SrMgP2O7 (P21/c) | r2SCAN | volume: 12.8 Å³/atom; vs observed: volume = 12.72 Å³/atom (293 K, diffraction)
AlCoLa2O6 (No. 148) | r2SCAN+U | volume: 10.9 Å³/atom